| formula | symmetry | case | theory | remark | result | experiment |
|---|---|---|---|---|---|---|
| Pb3Cd2Sn3S8 | Cm | - | PBEsol | - | calculated minimum direct energy gap 0.180 eV | - |
| RuRh4Ni5 | P3m1 | - | r²SCAN | - | length of lattice vector a 2.634 Å; lattice parameter c 20.63 Å; ρ_calc 10.80 g/cm3; nearest-neighbor distance averaged over all atoms 2.527 Å; shortest Ru nearest-neighbour distance 2.519 Å; maximum distance from Ru to its first-shell neighbors 2.640 Å | - |
| Hf3ZrS8 (hafnium zirconium sulfide) | R-3m | - | LDA | - | calculated Eg 0.74 eV | - |
| cubic potassium manganese trichloride | - | biaxially strained by -3% in the (111) plane, cell otherwise fixed | PBEsol | doubtful | hole effective mass mh* harmonically averaged over directions 0.902 mₑ | - |
| CdBa2Se2F2 | P-4m2 | [100]–[001] shear strain: +1.2% | WC | - | elastic strain energy 0.339 meV atom⁻¹; shear stress σs 0.377 GPa | - |
| Pd-Ni-Au-Sn compound PdNi6Au3Sn2 | P-3m1 | - | PBEsol+DMFT | - | long-time d-shell moment in the paramagnet (maximum over sites) 0.262 Bohr magnetons; highest instantaneous on-site magnetic moment of the d electrons 1.014 Bohr magnetons; ratio of the quasiparticle effective mass to the band mass 1.637 | - |
| Ta-W-Co compound TaWCo6 | Pmm2 | (001) biaxial strain, ε = -2% | PET-OMat-S (machine-learned potential) | - | atomic volume 11.6 Å^3/atom | - |
| zinc telluride (ZnTe) | P6_3mc | biaxially strained by +2% in the (0001) plane, cell otherwise fixed | AM05 | - | elastic strain energy 7.361 meV atom⁻¹; average in-plane stress (tensile positive) 2.131 GPa | - |
| PbCdSn2Te4 (lead cadmium tin telluride) | Imma | - | PBEsol | - | heat of formation -0.28 eV per atom | - |
| C8H6Se2 | P2_1/c | at p = 3 GPa | HISS | - | calculated minimum direct energy gap 3.366 eV | - |
| C10H6In2F4N4 | C2/m | - | HSE06+D3 | - | calculated minimum direct energy gap 4.467 eV | - |
| Ta-Pd-Ga compound TaPd9Ga2 | I4/mmm | ordered, space group I4/mmm, 56% unlike pairs | HSE06 | doubtful: it includes the strain energy of another functional's geometry | heat of formation -0.67 eV per atom | - |
| LaAuSnS3 (lanthanum gold tin sulfide) | Cmcm | - | HSE06 | - | calculated Eg 1.58 eV | - |
| nickel monoxide (NiO) | R-3m | - | RS-DDH | - | net magnetization 0.00 μB per atom | - |
| CrCuSr2O3S | Pmmn | ++−− spin pattern | WC+U | - | maximum atom-resolved spin moment 2.500 Bohr magnetons; relative energy (ferromagnetic start = 0) -5.807 meV per Cr atom | - |
| TlVBr6 (thallium vanadium bromide) | F-43m | - | HSE06 | - | calculated minimum direct energy gap 1.255 eV; median ħω of optical transitions 3.911 eV | - |
| La2Ir3GaSi4 | P-4m2 | at 1.5 GPa | HSE06 | - | DOS near EF (about ±0.2 eV) 0.399 states/eV per atom | - |
| Cs-Rb-Ag-Bi compound CsRbAgBi | Ama2 | - | r²SCAN | - | heat of formation -0.42 eV per atom | - |
| Os-Fe-Ga compound Os4FeGa5 | P4/mmm | (110) biaxial strain, ε = +1.6% | PBEsol+DMFT | - | calculated Eg 0.00 eV | - |
| magnesium boronitride (Mg3BN3) | P4/mmm | biaxially strained by +2% in the (001) plane, cell otherwise fixed | HSE12s | - | strong optical absorption onset E_onset at 10 μm⁻¹ 4.737 eV; reflectance R at λ = 589 nm 11.81 %; n(589 nm) 2.047; imaginary refractive index (589 nm) 0.032; n(193 nm) 2.279; imaginary refractive index (193 nm) 0.445 | - |
| Ta-Ag-In compound Ta5AgIn4 | P4/mmm | - | PET-OMat-S (machine-learned potential) | - | heat of formation 0.25 eV per atom | - |
| ZrTiPt2Si2 (zirconium titanium platinum silicide) | R3m | - | HSE06 | - | calculated Eg 1.83 eV | - |
| Hf4N3 (hafnium nitride) | R-3m | (0001) biaxial strain, ε = -3% | MACE-MPA-0 (machine-learned potential) | - | atomic volume 12.8 Å^3/atom | - |
| Ge2Sb2Se5 | Cm | uniaxial strain ε = +0.5% along [100] | HSEsol | doubtful: the cells may differ in a second way, such as a distortion that only some of them made, so their differences needn't come from the stated change | calculated minimum direct energy gap 0.251 eV | - |
| KSrSb (potassium strontium antimonide) | P4/nmm | - | LAK | doubtful | hole effective mass mh* harmonically averaged over directions 1.534 mₑ | - |
| Nb-Mn-Mg compound Nb6MnMg | Pm-3 | uniaxial strain ε = -0.8% along [111] | r²SCAN | - | calculated Eg 0.00 eV | - |
| Ba2InSnAs | P21/m | - | PBEsol | - | heat of formation -0.80 eV per atom | - |
| Ru-Ni compound Ru2Ni3 | Immm | - | r²SCAN | - | DOS near EF (about ±0.2 eV) 1.218 states/eV per atom | - |
| Sc-Ag-Ni-Li compound Sc4AgNi2Li | R-3m | - | PBEsol | - | B0 88 GPa | - |
| CsInS2 (cesium indium sulfide) | R-3m | - | PBEsol | - | effective mass of electrons 0.20 mₑ | - |
| FeHfBC | P4/nmm | biaxially strained by +4.5% in the (001) plane, cell otherwise fixed | LDA | not the ground state | DOS near EF (about ±0.2 eV) 0.425 states/eV per atom; spin polarization around the Fermi energy -55.01 %; maximum atom-resolved spin moment 1.319 Bohr magnetons | - |
| Pb2CoTeO6 | R-3 | - | LDA | - | maximum atom-resolved spin moment 2.482 Bohr magnetons | Pb2CoTeO6 (monoclinic ordered double perovskite, P21/c): ordered moment 2.43 μB (for Co, 5 K, neutron powder diffraction) |